GGA-PBEsol gives 2H-SiC (-2% biaxial strain in the (0001) plane) a lowest zone-centre optic mode frequency (negative when imaginary) of 251.8 cm⁻¹ and a direction-averaged optical dielectric constant of 7.103. When unstrained SiC (P63mc) is measured, the electronic permittivity is 6.84 (along c, long-wavelength limit of Cauchy fit to measured indices).
PET-OMat-S (machine-learned potential) predicts that orthorhombic Co$_4$Pt$_3$Pd (Pmmm, #47) (at 4 GPa) has a volume per atom of 13 Å³/atom.
r²SCAN gives rhombohedral Ta$_2$NbN$_3$ (R32, #155) (+0.8% biaxial strain in the (10-10) plane) a lowest zone-centre optic mode frequency (negative when imaginary) of 215.0 cm⁻¹.
PET-OMat-S (machine-learned potential) predicts that anatase TiO2 (I41/amd) has a volume per atom of 12 Å³/atom. In experiments on TiO2 (I41/amd), the volume is 11.17 Å³/atom (diffraction).
PBE+D3(BJ) predicts that Td-WSe$_2$ has a formation enthalpy of -0.4 eV atom⁻¹. Experimentally, WSe2 (P63/mmc) has a formation enthalpy of -0.6402 eV/atom (298 K).
r²SCAN gives tetragonal YMnSi (P4/nmm, #129) (remark: doubtful: it includes the strain energy of another functional's geometry) a formation enthalpy of -0.6 eV atom⁻¹.
GGA-PBE predicts that trigonal Cd$_2$SSe (P3m1, #156) has a formation enthalpy of -0.6 eV atom⁻¹.
rev-vdW-DF2 gives a sheet of WMoO6 (+1.5% uniaxial strain along a shortest lattice vector) (remark: doubtful) an electron affinity of 7.3 eV.
EAM (force field) gives tetragonal NiCuAl$_2$ (P4/mmm, #123) (remark: doubtful: it relaxed to a cell whose proportions differ from the given one's by over 8%; without LO-TO splitting) a maximum zone-center phonon frequency (no LO-TO splitting) of 288 cm⁻¹.
PET-OMat-S+D3(BJ) (machine-learned potential) gives orthorhombic K$_2$NiAs$_2$ (Cmcm, #63) (-1.2% biaxial strain in the (100) plane) a total energy per atom referenced to zero strain of 1.445 meV/atom and an average of the two in-plane principal stresses (tension taken as positive) of -0.800 GPa.
PET-OMat-S (machine-learned potential) predicts that orthorhombic Sc$_2$NbVGa$_4$Sb$_4$ (C222, #21) has a formation enthalpy of -0.2 eV atom⁻¹.
optB88-vdW predicts that orthorhombic WPtPd (Imm2, #44) (-3.6% biaxial strain in the (001) plane) has a theoretical bandgap energy of 0.0 eV.
GGA-PBE predicts that wurtzite MgTe (+1% biaxial strain in the (0001) plane) has a lowest zone-centre optic mode frequency (negative when imaginary) of 40.11 cm⁻¹ and a direction-averaged optical dielectric constant of 5.484.
GGA-PBEsol predicts that C (Fd-3m) (+2% biaxial strain in the (110) plane) has a theoretical E$_g$ (direct) of 5.000 eV. Experiment gives unstrained C (diamond, Fd-3m) a smallest direct gap of 7.12 eV (onset of direct absorption, natural diamond, optical absorption).
GGA-PBEsol predicts that MnFeNi6 (P4/mmm) has a formation enthalpy of -0.1 eV atom⁻¹.
RPBE gives C15 CaPd$_2$ a theoretical bandgap energy of 0.0 eV.